wurtzite AsGa, at 1 gigapascals; GFN1-xTB (tight binding) (remark: without LO-TO splitting); highest optical phonon frequency at Γ: 224 cm⁻¹; vs experimental value: AsGa (P63mc): highest zone-centre phonon = 267 cm⁻¹ (nanostructure, Raman scattering at room temperature)
yttrium niobium oxide (YNbO4) in P2/c, no. 13; WC (remark: doubtful: it includes the strain energy of another functional's geometry); formation energy from the elements: -3.44 eV/atom